aktashite (Cu6Hg3As4S12): calculated and measured properties

Volume
- calculated, PET-MAD-S 1.6 (machine-learned potential): 20.49 Å³/atom
- calculated, MACE-MPA-0+D3(BJ) (machine-learned potential): 20.15 Å³/atom
- calculated, PBE: 21.26 Å³/atom
- calculated, PBEsol: 19.84 Å³/atom
- calculated, PET-MAD-S 1.6+D3(BJ) (machine-learned potential): 20.03 Å³/atom
- calculated, HSE06: 20.78 Å³/atom
- calculated, r2SCAN: 20.46 Å³/atom
- calculated, r2SCAN+D3(BJ): 20.03 Å³/atom
- experiment: 20.43 Å³/atom (diffraction)

Density
- calculated, PBEsol: 5.581 g/cm³
- calculated, r2SCAN: 5.41 g/cm³
- calculated, HSE06: 5.33 g/cm³
- calculated, PBE: 5.21 g/cm³
- experiment: 5.5 g/cm³ (aktashite, experimental density)

Lattice constant a
- calculated, PBEsol: 13.63 Å
- calculated, PBE: 13.95 Å
- experiment: 13.73 Å (diffraction)
- experiment: 13.75 Å (diffraction)